DFT results

DFT (PBEsol) run on NbS (P-6m2) finished: basal-plane ρe-ph at room temperature = 20.17 μΩ·cm, c-axis electron-phonon resistivity at room temperature = 11.29 μΩ·cm, electron-phonon coupling constant λ = 0.554, mean free path of electrons at room temperature = 5.165 nm
DFT (PBEsol) run on Pd3B (P6322) finished: basal-plane ρe-ph at room temperature = 11.19 μΩ·cm, c-axis electron-phonon resistivity at room temperature = 8.127 μΩ·cm, electron-phonon coupling constant λ = 0.245, mean free path of electrons at room temperature = 12.61 nm; vs observed: Pd3B (Pnma): resistivity = 10 μΩ cm (293 K)
r2SCAN meta-GGA run on ScZr2N3 (P-3m1) finished: basal-plane ρe-ph at room temperature = 15.75 μΩ·cm, c-axis electron-phonon resistivity at room temperature = 21.69 μΩ·cm, electron-phonon coupling constant λ = 0.623, mean free path of electrons at room temperature = 6.294 nm
DFT (PBEsol) run on Lu2In (P63/mmc) finished: basal-plane ρe-ph at room temperature = 105.3 μΩ·cm, c-axis electron-phonon resistivity at room temperature = 44.94 μΩ·cm, electron-phonon coupling constant λ = 0.594, mean free path of electrons at room temperature = 2.372 nm
r2SCAN meta-GGA run on SrHfPd2 (P4/mmm) finished: basal-plane ρe-ph at room temperature = 14.02 μΩ·cm, c-axis electron-phonon resistivity at room temperature = 21.17 μΩ·cm, electron-phonon coupling constant λ = 0.255, mean free path of electrons at room temperature = 9.625 nm
r2SCAN meta-GGA run on Pt2Ni2GeSi (P4mm) finished: basal-plane ρe-ph at room temperature = 9.792 μΩ·cm, c-axis electron-phonon resistivity at room temperature = 12.59 μΩ·cm, electron-phonon coupling constant λ = 0.115, mean free path of electrons at room temperature = 28.20 nm
r2SCAN meta-GGA run on CaIn2Si2 (P-3m1) (remark: doubtful) finished: basal-plane ρe-ph at room temperature = 48.49 μΩ·cm, c-axis electron-phonon resistivity at room temperature = 79.53 μΩ·cm, electron-phonon coupling constant λ = 0.184, mean free path of electrons at room temperature = 16.18 nm
DFT (PBEsol) run on Na (Im-3m), -1.5% biaxial strain in the (111) plane finished: basal-plane ρe-ph at room temperature = 3.378 μΩ·cm, c-axis electron-phonon resistivity at room temperature = 3.585 μΩ·cm, electron-phonon coupling constant λ = 0.188, mean free path of electrons at room temperature = 40.03 nm; vs observed: unstrained Na (Im-3m): resistivity = 4.2 μΩ cm (DC), resistivity = 4.77 μΩ cm (polycrystal, 293 K, handbook value), electron–phonon coupling constant = 0.16 (recommended thermodynamic lambda)
r2SCAN meta-GGA run on AgPtPd2 (P4/mmm), on the lattice of MgPtPd2 finished: basal-plane ρe-ph at room temperature = 6.805 μΩ·cm, c-axis electron-phonon resistivity at room temperature = 5.793 μΩ·cm, electron-phonon coupling constant λ = 0.311, mean free path of electrons at room temperature = 16.00 nm
DFT (PBEsol) run on IrCu (P4/nmm), cell parameters taken from AgCu finished: basal-plane ρe-ph at room temperature = 22.79 μΩ·cm, c-axis electron-phonon resistivity at room temperature = 22.66 μΩ·cm, electron-phonon coupling constant λ = 0.404, mean free path of electrons at room temperature = 6.139 nm
r2SCAN meta-GGA run on Sc2GeTe (R-3m) (remark: doubtful) finished: basal-plane ρe-ph at room temperature = 25.24 μΩ·cm, c-axis electron-phonon resistivity at room temperature = 26.75 μΩ·cm, electron-phonon coupling constant λ = 0.101, mean free path of electrons at room temperature = 23.64 nm
r2SCAN meta-GGA run on TaCuAl (I4mm) finished: basal-plane ρe-ph at room temperature = 12.19 μΩ·cm, c-axis electron-phonon resistivity at room temperature = 43.43 μΩ·cm, electron-phonon coupling constant λ = 0.332, mean free path of electrons at room temperature = 9.486 nm
r2SCAN meta-GGA run on LaCo2BGe (I4mm) finished: basal-plane ρe-ph at room temperature = 53.40 μΩ·cm, c-axis electron-phonon resistivity at room temperature = 20.20 μΩ·cm, electron-phonon coupling constant λ = 0.333, mean free path of electrons at room temperature = 5.051 nm
r2SCAN meta-GGA run on BaMg2PtAu (I4mm) finished: basal-plane ρe-ph at room temperature = 15.53 μΩ·cm, c-axis electron-phonon resistivity at room temperature = 10.77 μΩ·cm, electron-phonon coupling constant λ = 0.267, mean free path of electrons at room temperature = 12.98 nm
DFT (PBEsol) run on WN (Pm-3m), (001) in-plane biaxial strain of -2% finished: basal-plane ρe-ph at room temperature = 14.30 μΩ·cm, c-axis electron-phonon resistivity at room temperature = 15.02 μΩ·cm, electron-phonon coupling constant λ = 0.477, mean free path of electrons at room temperature = 7.798 nm
r2SCAN meta-GGA run on NbTiZnIn (P4mm) finished: basal-plane ρe-ph at room temperature = 13.19 μΩ·cm, c-axis electron-phonon resistivity at room temperature = 67.38 μΩ·cm, electron-phonon coupling constant λ = 0.232, mean free path of electrons at room temperature = 9.498 nm